1. monoclinic K4Hf3Se14 (space group C2/c, #15): r2SCAN+rVV10 atomic volume 28 A^3/atom
2. cubic PtP3 (space group Im-3, #204): r2SCAN formation energy per atom -0.4 eV atom⁻¹
3. rhombohedral GeCl3 (space group R-3, #148): rev-vdW-DF2 formation energy per atom -1.0 eV atom⁻¹
4. rhombohedral BaH(BH4) (space group R3m, #160): r2SCAN, for one domain at 0 K magnitude of the longitudinal piezoelectric coefficient d33 along c 78.7 pC/N
5. cubic ScAgHg2 (space group Fm-3m, #225): PBEsol net spin moment 0.0 μ_B/atom
6. post-aragonite BaCO3: r2SCAN (remark: without LO-TO splitting) highest optical phonon frequency at Γ 1450 cm-1; vs experimental value: BaCO3 (Pnma): highest zone-centre phonon = 1520 cm⁻¹ (unpolarised Raman)
7. tetragonal Cs4(N3)3Br (space group P4/mbm, #127): r2SCAN atomic volume 24 A^3/atom
8. hexagonal Rb2GeF6 (space group P6_3mc, #186): r2SCAN electronic dielectric constant 2.02, lowest zone-centre optical mode frequency 46 cm-1, maximum phonon frequency ω_max at Γ (with NAC) 629 cm-1, mean polar phonon frequency 101 cm-1
9. rhombohedral YScTe2 (space group R-3m, #166): r2SCAN volumetric mass density 5.90 g/cm³, formation energy ΔEcp relative to the most competing phases 62 meV/atom, E_coh 4.56 eV atom⁻¹, D(EF) 0.68 per eV per atom
10. PbTaSe2 (space group P-6m2): r2SCAN+rVV10 net spin moment 0.0 μ_B/atom
11. trigonal Ag3O (space group P-31m, #162): r2SCAN, for the best-conducting or the mean polarisation interband onset energy (interband ε₂ = 1, best-conducting or average polarisation) 0.34 eV
12. tetragonal LuNi2Si2 (space group I4/mmm, #139): r2SCAN formation energy per atom -0.8 eV atom⁻¹
13. Ac2CCl2 (space group R-3m): r2SCAN+rVV10 formation energy per atom -1.6 eV atom⁻¹
14. orthorhombic Na2W2O7 (space group Cmc2_1, #36), gap: G0W0: the Bethe-Salpeter equation (on r2SCAN's bands, from G0W0's gap) calculated first bright exciton energy (based on the G0W0 gap) 4.04 eV
15. tetragonal Ag2ZnSiO4 (space group P4_2/nnm, #134): r2SCAN atomic volume 14 A^3/atom; vs experimental value: Ag2ZnSiO4 (Pc): volume = 12.98 Å³/atom (diffraction)
16. chalcopyrite ZnGeSb2: r2SCAN+rVV10 volumetric mass density 5.65 g/cm³, formation energy ΔEcp relative to the most competing phases 15 meV/atom, E_coh 2.86 eV atom⁻¹